Simulation summary

ringwoodite (Mg2SiO4)
functional: PW91
volume: 9.6 Å³/atom
experimental value: volume 9.36 Å³/atom (diffraction)

Hg6ZnSeTe6 (R3m), -1% uniaxial strain along [0001]
functional: Stillinger-Weber (force field)
volume: 31.8 Å³/atom

Ta2NbMo2C5 (I4/mmm)
functional: PET-MAD-S 1.6 (machine-learned potential)
volume: 10.9 Å³/atom

Fe2PtNi (Pmmm, No. 47)
functional: DFT-PBEsol
volume: 12.3 Å³/atom

Ba4CdO5 (I4/mmm, No. 139)
functional: DFT-PBE
volume: 20.8 Å³/atom

GeSSe (P3m1, No. 156)
functional: PBE+D3(BJ)
volume: 20.8 Å³/atom

HfZr4CN4 (R-3m, No. 166)
functional: DFT (LDA)
volume: 11.7 Å³/atom

AlAg (Pm-3m, No. 221)
functional: MACE-MPA-0 (machine-learned potential)
volume: 16.9 Å³/atom
experimental value: AlAg (R-3m): volume 17.18 Å³/atom (diffraction)

PbTe (P6_3/mmc, No. 194)
functional: WC
volume: 41.5 Å³/atom
experimental value: PbTe (Fm-3m): volume 33.61 Å³/atom (298 K, diffraction)

HfZr2CN2 (C2/m, No. 12), +0.5% biaxial strain in the (001) plane
functional: DFT-PBEsol
volume: 12.0 Å³/atom

Pb2CdS3 (P-3m1, No. 164)
functional: DFT-PBE
volume: 24.7 Å³/atom

Pb2GeGa5 (P3m1, No. 156)
functional: DFT-PBEsol
volume: 24.9 Å³/atom

Ag3Cu2CoSn2 (R3m, No. 160)
functional: MACE-MPA-0 (machine-learned potential)
volume: 16.9 Å³/atom

K2HgO2 (I4/mmm, No. 139), +0.5% uniaxial strain along [110]
functional: DFT-PBEsol
volume: 21.2 Å³/atom
experimental value: unstrained K2HgO2 (I4/mmm): volume 21.47 Å³/atom (diffraction)

Hf3W3C5 (Cm, No. 8), +1.5% biaxial strain in the (001) plane
functional: DFT-PBEsol
volume: 12.2 Å³/atom

CdZn5S6 (Cm, No. 8)
functional: DFT-PBE
volume: 21.1 Å³/atom

rock-salt ZrN (Fm-3m), at 7.5 GPa
functional: AM05
volume: 11.5 Å³/atom
experimental value: ZrN (Fm-3m) at ambient pressure: volume 11.99 Å³/atom (diffraction)

ordered CdSe0.25Te0.75 (R3m, No. 160)
functional: Stillinger-Weber (force field)
volume: 32.3 Å³/atom

Tl4Ga4S3Se5 (P3m1, No. 156), -2% biaxial strain in the (0001) plane
functional: PET-MAD-S 1.6+D3(BJ) (machine-learned potential)
volume: 25.6 Å³/atom

Pb2ZrTiO6 (Pmm2, No. 25)
functional: BLYP
remark: doubtful: it relaxed to a cell whose proportions differ from the given one's by over 8%
volume: 15.5 Å³/atom

Cd2InSbO2 (I4/mmm, No. 139), at 7.5 GPa
functional: DFT-PBEsol
volume: 17.1 Å³/atom

Zn3TlPAs2 (P-6m2, No. 187), +0.5% biaxial strain in the (0001) plane
functional: DFT-PBEsol
volume: 21.2 Å³/atom

BeHfSi (P6_3/mmc, No. 194)
functional: PET-MAD-S 1.6 (machine-learned potential)
volume: 13.9 Å³/atom

ordered Cd0.5Hg0.5Se (P-4m2, No. 115), -0.5% biaxial strain in the (001) plane
functional: revPBE
volume: 31.4 Å³/atom